| Compound | Symmetry | System | experiment | Theory | Computed electronic band gap [eV] |
|---|---|---|---|---|---|
| monoclinic CoPt2 | C2/m, monoclinic | - | - | SOGGA11 | 0.00 |
| trigonal Ta2HfSi3C6 | P3m1, trigonal | - | - | HSE12s | 0.00 |
| InCl2Br | C2/m | - | - | HSE06+D3 | 4.35 |
| rhombohedral Nb3Mo3AlSn | R3, rhombohedral | - | - | HSE06 | 0.00 |
| trigonal SrZn2P2 | P-3m1, trigonal | pressurized to 3 GPa | SrZn2P2 (P-3m1) at ambient pressure: band gap 1.7 eV (powder, diffuse reflectance) | vdW-DF-C09 | 0.82 |
| Sn4HfS4Se6 | P3m1 | on the lattice of Sn4GeS4Se6 | - | LDA | 0.47 |
| hexagonal CaYPt4Zn2 | P-6m2, hexagonal | - | - | HSE12s | 0.00 |
| triclinic GaPOS3 | P1, triclinic | [001] axis strained uniaxially by -1.2% | - | evGW@r2SCAN | 5.38 |
| rhombohedral PtCoO2 | R-3m, rhombohedral | shear strain of +2.25% between the [0001] and [11-20] directions | unstrained PtCoO2 (delafossite 3R, R-3m): band gap 0 eV (metallic, no gap) | r2SCAN | 0.00 |
| tetragonal MgBeGe2As4 | I-4, tetragonal | - | - | SCAN0 | 2.06 |
| InAlGa3PAs4 | Cm | - | - | HSE06 | 1.51 |
| trigonal Tl2S | P-3m1, trigonal | in the unit cell of Tl2Se | unstrained Tl2S (R-3): band gap 1.2 eV | PBEsol | 0.00 |
| orthorhombic ordered Sr2Al0.5Ga1.5O5 | Fmm2, orthorhombic | in the unit cell of Ca4AlGa3O10 | - | PBEsol | 2.82 |
| hexagonal HfAl2 | P6/mmm, hexagonal | - | - | r2SCAN | 0.00 |
| rhombohedral Bi2ScAlO6 | R3, rhombohedral | (0001) biaxial strain, ε = +1.5% | - | N12-SX | 4.35 |
| tetragonal MgSc2Ir | P4/mmm, tetragonal | - | - | PBEsol | 0.00 |